First-principles data

At the PET-OMat-S (machine-learned potential) level, cubic ScGe2TaS6 (Fm-3m) shows a volume of 22.9 Å³ per atom.
At the PET-OMat-S (machine-learned potential) level, cubic PtZr (Pm-3m) shows a volume of 18.9 Å³ per atom. When PtZr (Pm-3m) is measured, the volume is 18.13 Å³/atom (diffraction).